formula; space group; functional; remark; highest Γ-point phonon frequency [1/cm]; observed
CaWO₄; I4₁/a, tetragonal; revTPSS; without LO-TO splitting; 905; highest zone-centre phonon 911 cm⁻¹ (room-temperature Raman scattering)
geikielite (MgTiO₃); -; HSE06+D3; without LO-TO splitting; 746; highest zone-centre phonon 714 cm⁻¹ (powder, 293 K, Raman spectroscopy)
brucite (Mg(OH)₂); -; vdW-DF2; without LO-TO splitting; 3667; highest zone-centre phonon 3698 cm⁻¹ (brucite, A2u O-H stretch, IR-active)
fluorite-type SrCl2; Fm-3m; r2SCAN0; without LO-TO splitting; 185; -
AlSb; F-43m; HSE06; without LO-TO splitting; 319; highest zone-centre phonon 319 cm⁻¹ (infrared reststrahlen reflectivity)
orthorhombic Sb₂Se₃; Pnma, orthorhombic; vdW-DF2; without LO-TO splitting; 200; highest zone-centre phonon 213 cm⁻¹ (at 300 K, by Raman spectroscopy, on a single crystal)
3C-SiC; F-43m; vdW-DF-cx; without LO-TO splitting; 783; highest zone-centre phonon 797.5 cm⁻¹ (3C (zinc blende), 292 K, FTIR reflectance)
LiF; Fm-3m; HSE06; without LO-TO splitting; 287; highest zone-centre phonon 305.2 cm⁻¹
spinel ZnFe2O4; Fd-3m; PBE0; without LO-TO splitting; 681; highest zone-centre phonon 647 cm⁻¹ (spinel, 300 K, Raman spectroscopy)
rutile MgF2; P42/mnm; SCAN; without LO-TO splitting; 527; highest zone-centre phonon 511.2 cm⁻¹ (rutile, single crystal, 300 K, Raman spectroscopy)
MAX-phase V₂GeC; -; PBE; without LO-TO splitting; 673; -
Li2ZrF6; P-31m; BLYP; without LO-TO splitting; 546; -
anosovite-type Ta₃N₅; -; rVV10; without LO-TO splitting; 863; Ta3N5 (orthorhombic Ta3N5, Cmcm): highest zone-centre phonon 910 cm⁻¹ (film, 300 K, Raman spectroscopy)
LiH; Fm-3m; r2SCAN0; without LO-TO splitting; 614; highest zone-centre phonon 592.4 cm⁻¹
bismuthinite (Bi2S3); Pnma; optB86b-vdW; without LO-TO splitting; 287; -
chalcopyrite CuInS₂; -; r2SCAN+D4; without LO-TO splitting; 326; highest zone-centre phonon 328 cm⁻¹ (infrared spectroscopy)
CdSiP2; I-42d; BEEF-vdW; without LO-TO splitting; 461; -
Al₂W₃O₁₂; Pbcn, orthorhombic; vdW-DF2; without LO-TO splitting; 997; -
tetragonal Na₃PS₄; -; LDA; without LO-TO splitting; 556; highest zone-centre phonon 570 cm⁻¹ (powder, 100 K, Raman)
B1 SrSe; -; OFR2; without LO-TO splitting; 139; zone-centre TO phonon 141 cm⁻¹
wurtzite CdSe; -; AM05; without LO-TO splitting; 180; -
HgCl; I4/mmm; SCAN; without LO-TO splitting; 282; highest zone-centre phonon 279 cm⁻¹ (Raman and infrared spectroscopy)
1T-VSe₂; P-3m1, trigonal; LAK; without LO-TO splitting; 292; -
beta-MnS; -; optB88-vdW; without LO-TO splitting; 290; MnS (rock salt, Fm-3m): highest zone-centre phonon 185 cm⁻¹ (infrared reflectance)